Computed values

tetragonal HfRh4In2Si in P4/mmm; HSEsol+SOC; average volume per atom: 15.2 Å³/atom
rhombohedral CoAgAu5 in R3m, spins alternating (11-20) planes; r2SCAN; average volume per atom: 16.8 Å³/atom
orthorhombic ZrSiGe2 in Pmm2; HSE06; average volume per atom: 25.8 Å³/atom
monoclinic W4CoAl3 in Cm; PET-OMat-S (machine-learned potential); average volume per atom: 15.0 Å³/atom
orthorhombic Ag2SnS2Te in Cmc21; MACE-MPA-0 (machine-learned potential); average volume per atom: 27.9 Å³/atom
beta-Li3N in P63/mmc; PBEsol; average volume per atom: 8.4 Å³/atom; vs lab value: Li3N (P6/mmm): volume = 11.36 Å³/atom (diffraction)
Ba3Sb2P in P-62m; r2SCAN; average volume per atom: 39.9 Å³/atom
Fr9SbP2 in Immm; HSE06; average volume per atom: 48.3 Å³/atom
hexagonal Ba4Au4AsPBi2 in P-6m2; PBEsol; average volume per atom: 28.8 Å³/atom
monoclinic C12H12S4 in P21/c, at 2 GPa; LDA; average volume per atom: 8.5 Å³/atom; vs lab value: C12H12S4 (P21/c) at ambient pressure: volume = 10.66 Å³/atom (296 K, diffraction)
cubic IrSn2 in Fm-3m; BLYP; average volume per atom: 23.8 Å³/atom; vs lab value: volume = 21.22 Å³/atom (diffraction)
Tl2Se in P-3m1; rMS-RPBEl; average volume per atom: 36.5 Å³/atom
trigonal Cs2MoI3Br3 in P-3m1, +2% biaxial strain in the (0001) plane; PBEsol; average volume per atom: 38.1 Å³/atom
trigonal KAg3CdC6N6 in P312; r2SCAN (remark: doubtful: it relaxed to a cell whose proportions differ from the given one's by over 8%); average volume per atom: 19.8 Å³/atom
cubic TiRhAgSn in F-43m; PBEsol; average volume per atom: 16.4 Å³/atom
trigonal Pd2Zn3 in P-3m1, +2% biaxial strain in the (0001) plane; SevenNet-0 (machine-learned potential); average volume per atom: 17.0 Å³/atom